Formula, Symmetry, Case, Functional, Néel temperature by the fit to orders [K], expt.
SrV₂O₅, "Pmmn, no. 59", transition: Néel, "r2SCAN+U fit to orders, Monte Carlo", 28, -
FeTi₂O₅, "Cmcm, no. 63", transition: Néel, "r2SCAN fit to orders, Monte Carlo", 40, "Néel temperature 41.8 K (with Fe and Ti partly mixed on their sites, by muon-spin rotation, on single crystals)"